DFT results

rock-salt TiN [Fm-3m, No. 225], uniaxial strain ∥ [001]: -0.8% by PET-MAD-S 1.6 (machine-learned potential) => average volume per atom 9 Å^3/atom [experiment: unstrained TiN (Fm-3m): volume 9.49 Å³/atom (diffraction)]
CoAgCu6 [P4/mmm, No. 123], -2% equibiaxial strain in (001) by SevenNet-0 (machine-learned potential) => average volume per atom 12 Å^3/atom
B2 RuSc by PET-OMAD-S (machine-learned potential) => average volume per atom 16 Å^3/atom [experiment: volume 16.43 Å³/atom (diffraction)]
MnTiO4 [Cmmm] by MACE-MPA-0 (machine-learned potential) (remark: not the ground state) => average volume per atom 10 Å^3/atom
cuprite (Cu2O), +2.4% equibiaxial strain in (001) by MACE-MPA-0 (machine-learned potential) => average volume per atom 13 Å^3/atom [experiment: unstrained Cu2O (Pn-3m): volume 12.96 Å³/atom (diffraction)]
Si8C7Ge [P3m1], at 1 GPa by rev-vdW-DF2 => average volume per atom 12 Å^3/atom
Bi2O2Se [I4/mmm] by PBE => average volume per atom 19 Å^3/atom [experiment: volume 18.49 Å³/atom (diffraction)]
SnGeO4 [Cmmm], +3% biaxial strain in the (001) plane by rigid-ion Morse (force field) => average volume per atom 11 Å^3/atom
rutile NiF2, +2% equibiaxial strain in (001) by CHGNet 0.3.0 (machine-learned potential) => average volume per atom 12 Å^3/atom [experiment: unstrained NiF2 (P42/mnm): volume 11.11 Å³/atom (diffraction)]
K2AgInCl6 [Fm-3m, No. 225] by PET-OMAD-S (machine-learned potential) => average volume per atom 27 Å^3/atom
GaSbO4 [P3_121, No. 152] by MACE-MPA-0 (machine-learned potential) => average volume per atom 16 Å^3/atom
TaTi4C5 [R-3m, No. 166], +1.5% equibiaxial strain in (0001) by PBEsol => average volume per atom 10 Å^3/atom
SnGeBi2Te5 [P1, No. 1] by PET-OMAD-S (machine-learned potential) => average volume per atom 32 Å^3/atom
rutile GeO2 by PBE => average volume per atom 10 Å^3/atom [experiment: volume 9.20 Å³/atom (diffraction)]
InGa3P4 [R3m] by GFN1-xTB (tight binding) => average volume per atom 23 Å^3/atom
ZrPCl [P-4m2, No. 115], pressure: 0.5 GPa by vdW-DF-cx => average volume per atom 21 Å^3/atom
cubic AlSb, uniaxial strain ∥ [001]: -1.5% by SevenNet-0 (machine-learned potential) => average volume per atom 30 Å^3/atom [experiment: unstrained AlSb (F-43m): volume 28.86 Å³/atom (diffraction)]
WMoP2As2 [Cm], +2% biaxial strain in the (100) plane by PBEsol => average volume per atom 16 Å^3/atom
HfC [P63/mmc], started as NiAs type by PBE => average volume per atom 13 Å^3/atom
Sr2SCl2 [Ibam] by MACE-MPA-0 (machine-learned potential) => average volume per atom 35 Å^3/atom
ordered Mg0.375Zn0.625O [Pm, No. 6], uniaxial strain ∥ [001]: +2% by MACE-MPA-0 (machine-learned potential) => average volume per atom 12 Å^3/atom
MoReS2Te2 [Imm2, No. 44] by PET-MAD-S 1.6 (machine-learned potential) => average volume per atom 22 Å^3/atom
Cd6S3Se2Te [P4/mmm, No. 123] by PBE => average volume per atom 23 Å^3/atom
cubic perovskite BaRuO3 [Pm-3m] by MACE-MPA-0 (machine-learned potential) => average volume per atom 13 Å^3/atom [experiment: BaRuO3 (R-3m): volume 13.78 Å³/atom (diffraction)]
NdFeAgSi3 [P-6m2, No. 187] by PBE => average volume per atom 16 Å^3/atom
Zn4GeSiO8 [I-4], +0.75% uniaxial strain along [001] by rigid-ion Morse (force field) => average volume per atom 12 Å^3/atom
InBiS2 [P-6m2], at 1.5 GPa by PBE => average volume per atom 29 Å^3/atom
FePtAuNi [Pmmm], at 8 GPa by PET-OMat-S (machine-learned potential) => average volume per atom 13 Å^3/atom
rock-salt AgF by SCAN => average volume per atom 15 Å^3/atom [experiment: volume 14.89 Å³/atom (diffraction)]
GaSn2N [P6_3/mmc, No. 194] by PET-OMAD-S (machine-learned potential) => average volume per atom 19 Å^3/atom
Sn5Si7 [P3m1, No. 156], +1.6% equibiaxial strain in (10-10) by GFN1-xTB (tight binding) => average volume per atom 27 Å^3/atom
ordered Si0.5Ge0.5 [P-3m1, No. 164] by PBE => average volume per atom 22 Å^3/atom